With PBEsol, we obtain for a (11-20)-oriented ScAgS2 surface [R3m, #160] (7.4 Å thick layer) an EA of 4.04 eV. Calculations on a (11-20)-oriented InGaNAs surface [P3m1, #156] (3.8 Å thick layer) with revPBE yield an EA of 3.50 eV. With PBEsol, we obtain for V_Si^× (next to 1 Ge and 3 Si) in GeSi3 [P3m1, #156] (in the silicon-rich limit, using a cell of 72 atoms) (remark: doubtful) a defect formation energy of 2.87 eV. With LDA, we obtain for the (010) surface of GaAl3As3Sb [Cm] (6.1 Å film) (remark: doubtful: the gap is so narrow that the bands may be crossed or inverted) a theoretical lowest direct bandgap of 0.197 eV. In experiments on BP (F-43m), the band gap is 2.0 eV (298 K). With HSE06@PBE, we obtain for zinc blende boron monophosphide [F-43m, #216] a theoretical bandgap energy of 1.96 eV. In experiments on LaRhO3 (Pnma), the volume is 12.43 Å³/atom (294 K, diffraction). With r2SCAN, we obtain for LaRhO3 [Pnma] a volume per atom of 12.5 Å³ per atom. Calculations on AgCuCl2 [P3m1] with PBE (remark: without LO-TO splitting) yield a highest optical phonon frequency at Γ of 237 cm^-1. With SevenNet-l3i5 (machine-learned potential), we obtain for V_Sc^× in ScInGa2O6 [R3, #146] (relative to the pure elements, supercell of 40 atoms) a defect formation energy of 12.22 eV. With PBEsol, we obtain for Al substituting for Pb in Ge2PbC3 [P3m1] (1 in 4) a D(E) averaged from about 0.4 eV below to about 0.4 eV above EF of 0.211 states/eV per atom. With PBEsol, we obtain for Pt_Cu in RuCuAl2 [Cmme, #67] (1/8 substitution) a D(E) averaged from about 0.4 eV below to about 0.4 eV above EF of 0.485 states/eV per atom. Calculations on a (010)-oriented TaNbW2O8 surface [Cmm2, #35] (7.0 Å thick layer) with PBEsol yield a D(E) averaged from about 0.2 eV below to about 0.2 eV above EF of 0.490 states/eV per atom. With MACE-MPA-0 (machine-learned potential), we obtain for V_O^× (next to 1 Ge, 1 Si and 1 Sn) in Ge2SnSiO8 [Immm, #71] (relative to the pure elements, supercell of 36 atoms) a defect formation energy of 4.60 eV. Calculations on a (11-20) film of ScAlN2 (film thickness ~9 Å, {110}-oriented with respect to the parent cubic axes, B in place of the outermost Al) with r2SCAN yield an EA of 2.67 eV. Calculations on WSiC2 [R3m] with PBE yield a lattice parameter a of 3.110 Å and a lattice parameter c of 16.87 Å. With PBE, we obtain for a neutral Li interstitial in InAlN2 [P3m1] (under +1.5% of biaxial strain in the (0001) plane (on the ordered crystal's own axes), 36-atom cell, from the pure elements) a defect formation energy of 0.93 eV. Calculations on P_Se in cadmium indium selenide [P-42m, #111] (1/16 substitution) with LDA yield a total magnetic moment per cell of 1 μB and a largest atomic spin magnetic moment of 0.627 μB. Calculations on a sheet of WReSe4 [Cm, #8] (2 ML) with PBE+D3(BJ) yield a work function of 4.08 eV. Calculations on a (11-20)-oriented Hf2CN surface [R-3m, #166] (6.4 Å thick layer) with PBEsol yield a D(E) averaged from about 0.2 eV below to about 0.2 eV above EF of 0.482 states/eV per atom. With PBEsol, we obtain for a neutral P-on-N antisite (site 2 of 3) in Ga2Al2N3P [P3m1] (32-atom cell) a D(E) averaged from about 0.4 eV below to about 0.4 eV above EF of 0.066 states/eV per atom. With MACE-MPA-0 (machine-learned potential), we obtain for Bi_Sn in SnPtSe4 [P-3m1, #164] (1/4 substitution) (remark: doubtful: it includes the strain energy of another functional's geometry) a ΔE_sub of 0.63 eV. Calculations on V_C^× (4-fold site) in PbSi4C5 [I-4, #82] (relative to the pure elements, supercell of 30 atoms) with PBEsol yield a defect formation energy of 4.60 eV. Calculations on Se_Te^× (site 2 of 2) in Mo4SSe5Te2 [Pm, #6] (24-atom supercell) with LDA yield a theoretical widest DOS gap near the Fermi level EF of 0.503 eV and a theoretical HOMO-LUMO energy gap ΔEHL of 0.503 eV. With r2SCAN, we obtain for a (110)-oriented fcc calcium metal surface (7.8 Å thick layer) a D(E) averaged from about 0.2 eV below to about 0.2 eV above EF of 1.214 states/eV per atom. With PBEsol, we obtain for the (110) surface of YInN2 [P4/mmm] (4.8 Å film) a ⟨dNN⟩ of 2.267 Å, a slab thickness between the outermost nuclei of 2.441 Å and a minimum interatomic distance of 2.249 Å. Calculations on In3AlN4 [Pm, #6] with PBEsol yield a density of 6.292 g/cm3, a ⟨dNN⟩ of 2.021 Å, a lattice parameter a of 5.550 Å, a lattice parameter b of 3.414 Å, a lattice parameter c of 5.955 Å and a conventional unit-cell parameter β of 90.25 degrees. With PBEsol, we obtain for a (11-20)-oriented TiTaCN surface [R3m, #160] (9.2 Å thick layer) a surface energy per unit area of 3.21 J/m2. With LDA, we obtain for a (010) film of titanium disilicide (film thickness ~8 Å) a D(E) averaged from about 0.2 eV below to about 0.2 eV above EF of 0.539 states/eV per atom. Calculations on H_i^× in calcite-type ferric borate (relative to the pure elements, supercell of 40 atoms) with PBE yield a defect formation energy of 0.01 eV. Calculations on ScCdInO4 [R3m, #160] with r2SCAN yield a lattice parameter a of 3.458 Å and a lattice parameter c of 27.83 Å. Calculations on Ca2CdC3N6 [C2/m, #12] with MACE-MPA-0 (machine-learned potential) yield a ΔHf of -0.67 eV per atom. With r²SCAN+D3(BJ), we obtain for the (110) surface of LiAg2Cd [Fm-3m] (7.0 Å film) a work function of 3.97 eV. Calculations on HfTa3Se3O5 [Pmm2, #25] with PBE yield a D(E) averaged from about 0.4 eV below to about 0.4 eV above EF of 0.377 states/eV per atom.